Computed values

In the lab, unstrained HgI (I4/mmm) shows a volume of 34.92 Å³/atom (150 K, diffraction). moschelite (HgI) (-0.75% [100] uniaxial strain) was studied in BLYP+D3(BJ), where its cell volume per atom equals 31.1 Å^3/atom. Within SevenNet-0 (machine-learned potential), IrMoO5 (space group Amm2, no. 38) (biaxially strained by -0.8% in the (001) plane) is found to have an E(ε) − E(0) of 2.294 meV atom⁻¹ and an average in-plane stress (tensile positive) of -3.428 GPa. InGaPAs (space group R3m) was studied in PBE, where its unit-cell parameter a equals 4.142 Å, its unit cell dimension c equals 20.29 Å, its ρ equals 4.800 g/cc and its average nearest-neighbour interatomic distance equals 2.462 Å. In the lab, Ir (fcc, Fm-3m) shows a density of 22420 kg/m³ (290 K). Ir (space group Im-3m) was studied in PBEsol, where its ρ equals 21.85 g/cc, its average nearest-neighbour interatomic distance equals 2.667 Å, its unit-cell parameter a equals 3.080 Å and its min. NN distance for Ir equals 2.667 Å. NaLiClBr (space group R3m, no. 160) was studied in PBE+D3(BJ), where its electron effective mass m* equals 0.39 m₀. An atomically thin sheet of In2SeS was studied in r²SCAN+D3(BJ) (remark: doubtful), where its ionization potential (IP) equals 6.38 eV. Within PBE, BC8 Sn is found to have a density of electronic states g(E) within roughly 0.2 eV on either side of the Fermi level of 0.257 states/eV per atom. TmMn6Ge6 (space group P6/mmm, no. 191) was studied in PBE, where its formation energy from the elements equals -0.31 eV atom⁻¹. A sheet of BiSbSe3 was studied in PBEsol, where its theoretical VBM–CBM gap equals 0.61 eV. Within PBEsol, Na4RuIrO6 (space group C2, no. 5) (at 2 GPa) is found to have a max. atomic spin moment ms of 1.155 μ_B. Within r²SCAN, Cs2SeBr6 (space group Fm-3m, no. 225) is found to have a ρ of 4.258 g/cc, an average nearest-neighbour interatomic distance of 2.873 Å, a unit-cell parameter a of 10.87 Å and an avg. NN distance at the Cs site (12 neighbors) of 3.846 Å. Within mBJ, In2GaAlO6 (space group P-6m2, no. 187) is found to have an electron effective mass m* of 0.35 m₀.